Benchmark for BaNdInO4 (P21/c)

Volume
- calculated, r²SCAN+rVV10: 15.79 Å³/atom
- calculated, r2SCAN: 16 Å³/atom
- lab: 15.78 Å³/atom (293 K, diffraction)